Computed values

With r2SCAN+rVV10, we obtain for CoZrF6 (R-3) a cell volume per atom of 13.6 Å³/atom. When it is measured, the volume is 15.07 Å³/atom (diffraction). With r2SCAN, against HSE06's band edges, we obtain for O vacancy in Ag3BiO3 (I41) a thermal ionisation energy of the V_O donor to the conduction band of 1.54 eV, a trap depth of the deepest defect level, relative to the nearest band edge of 1.08 eV and an E<sub>A</sub> − E<sub>V</sub> of 2.10 eV. Calculations on N-phase sodium niobate (11-20) with r2SCAN yield a surface energy γ of 1.12 J/m^2. With optB86b-vdW, we obtain for the (0001) surface of MgTlAs (R-3m) a surface energy γ of 0.19 J/m^2.